Simulation summary

When a (010)-oriented orthorhombic Ni2GeSi surface (space group Pmc2_1) (11.3 Å thin film) is calculated with r2SCAN (remark: doubtful: it includes the strain energy of another functional's geometry), the surface energy is 2.16 J/m².
When the (10-11) surface of AgAl (space group R-3m) (10.2 Å film) is calculated with PBEsol (remark: doubtful: it includes the strain energy of another functional's geometry), the surface energy is 1.02 J/m².
We ran RPBE on a (11-20)-oriented rhombohedral ScTaC2 surface (space group R-3m) (6.3 Å thin film) (remark: doubtful: it includes the strain energy of another functional's geometry) and found that its surface energy is 2.93 J/m².
When a 2D form of C4AsP3Te2 is calculated with PBEsol (remark: doubtful), the work function is 4.76 eV.
We ran PBEsol on a (100)-oriented monoclinic CoAuAs2S2 surface (space group P2_1) (11.8 Å thin film) (remark: doubtful: it includes the strain energy of another functional's geometry) and found that its surface energy is 0.82 J/m².
When indium replacing tin in tetragonal SnSiGe2 (space group P-4m2) (substitution level 1/8) is calculated with LDA (remark: doubtful), the substitution energy is 0.22 eV.
When a (010)-oriented orthorhombic Nb2O5 surface (space group Pmmn) (6.5 Å thin film) is calculated with PBE, the ionization energy is 5.83 eV. When Nb2O5 (phase not stated) is measured, the ionisation energy is 7.79 eV.
We ran PBE on a neutral arsenic-on-gallium antisite (site 2 of 2) in rhombohedral In2Ga2AlAs5 (space group R3m) (40-atom simulation cell) and found that its mean outward shift of the defect site's first shell of neighbours is 0.087 Å and its largest shift of a host atom is 0.116 Å.
When the (0001) surface of alpha-quartz SiO2 (space group P3221) (7.3 Å film) is calculated with TPSS (remark: doubtful: it includes the strain energy of another functional's geometry), the surface energy is 2.38 J/m². In the lab, SiO2 (quartz, P3121) shows a mean surface energy of 0.78 J/m² (powder).
We ran PBEsol on a neutral interstitial carbon atom in cubic LaB6 (space group Pm-3m) (supercell of 28 atoms, under lanthanum-rich conditions) and found that its formation energy is 4.30 eV.
We ran PET-OMat-S (machine-learned potential) on NiCuAl3 (space group P3m1) and found that its elastic constant C44 is 72.95 GPa.
When a (001)-oriented tetragonal Ta2NbC3 surface (space group I4/mmm) (13.5 Å thin film) is calculated with PET-MAD-S 1.6 (machine-learned potential), the surface energy is 1.39 J/m².
When orthorhombic Cu3AsS4 (space group Pmn2_1) is calculated with PBE, the volume is 18.8 Å³ per atom. In the lab, it shows a volume of 18.27 Å³/atom (diffraction).
When orthorhombic Ru3Pt (space group Imm2) is calculated with WC, the density of states within about 0.4 eV of the Fermi level is 1.113 states/eV per atom.
When a (100)-oriented tetragonal SiGe surface (space group I-4m2) (7.8 Å slab, dangling bonds saturated with H) is calculated with PW91, the ionization energy is 4.57 eV.
We ran LDA on a (110)-oriented fluorite-type NiSi2 surface (5.8 Å thin film) (remark: doubtful: it includes the strain energy of another functional's geometry) and found that its surface energy is 1.71 J/m².
We ran HSE03 on a (100)-oriented orthorhombic ZrTiO4 surface (space group Pmn2_1) (3.9 Å thin film) and found that its ionization energy is 8.51 eV.
When tetragonal SrPbRu2O6 (space group I-42m) is calculated with SevenNet-0 (machine-learned potential), the formation energy is -1.39 eV per atom.
We ran PBEsol on a neutral vacant gallium site (site 1 of 2) in trigonal Ga2AlAs3 (space group P3m1) (pure-element reservoirs, 24-atom supercell) (remark: doubtful) and found that its formation energy is 3.18 eV.
We ran PBE+D3(BJ) on a (0001)-oriented phenacite-type Ge3N4 surface (4.7 Å thin film) and found that its electron affinity is 5.69 eV.
When rhombohedral PbCdSSe (space group R3m) is calculated with MACE-MPA-0+D3(BJ) (machine-learned potential) (remark: without LO-TO splitting), the highest zone-center phonon is 206 cm⁻¹.
We ran PBE on aluminum replacing cadmium in trigonal CdMgS2 (space group P3m1) (substitution level 1/9) and found that its theoretical widest gap near the Fermi level is 2.161 eV and its theoretical gap between filled and empty levels is 0.000 eV.
When a (110)-oriented tetragonal NbRh surface (space group P4/mmm) (8.0 Å thin film) is calculated with PBEsol, the theoretical band gap is 0.00 eV. Experiment gives bulk NbRh (L1_0, P4/mmm) a band gap of 0 eV (a metal, no gap).
We ran PET-OMat-S (machine-learned potential) on trigonal NiFePdCo (space group P31m) and found that its shear modulus (Hill average) is 73.71 GPa, its Young's modulus (Hill average) is 170.1 GPa, its highest zone-centre vibration of the computed cell is 272.0 cm⁻¹ and its energy of mixing from NiFe2Co and NiPd2Co in the P-6m2 structure is -31.37 meV/atom.
When hexagonal Hf3Sb (space group P6_3/mmc) is calculated with LDA, the density of states within about 0.2 eV of the Fermi level is 1.207 states/eV per atom.
We ran SevenNet-l3i5 (machine-learned potential) on hcp Ru (space group P63/mmc) and found that its volume is 13.9 Å³ per atom. As measured, it has a volume of 13.55 Å³/atom (diffraction).
When a neutral Ba vacancy in Ba2ZnWO6 (space group Fm-3m) (40-atom cell, from the pure elements) is calculated with PBE (remark: doubtful: it includes the strain energy of another functional's geometry), the formation energy is 9.16 eV.
We ran LDA on hafnium replacing tantalum (site 2 of 2) in monoclinic Ta3Nb2 (space group C2/m) (substitution level 1/15) and found that its lattice constant a is 10.27 Å, its lattice constant b is 3.260 Å, its lattice constant c is 7.268 Å, its mean distance from the doped site to its 8 nearest neighbours is 2.869 Å and its change in volume per atom is 0.661 %.
When a neutral vacant gallium site in CuPt-ordered InGaSb2 (pure-element reservoirs, 28-atom supercell) is calculated with revPBE+D3(BJ) (remark: doubtful: it includes the strain energy of another functional's geometry), the formation energy is 2.48 eV.
We ran PBEsol on monoclinic InGaPAs (space group Pm) and found that its mean distance from In to its 4 nearest neighbours is 2.576 Å and its mean distance from Ga to its 4 nearest neighbours is 2.419 Å.
When a (100)-oriented monoclinic TiSiO4 surface (space group C2/m) (13.3 Å thin film) is calculated with r2SCAN, the surface energy is 1.08 J/m².
We ran MACE-MPA-0 (machine-learned potential) on tetragonal ZnCdTe2 (space group I-42d) and found that its volume is 33.1 Å³ per atom.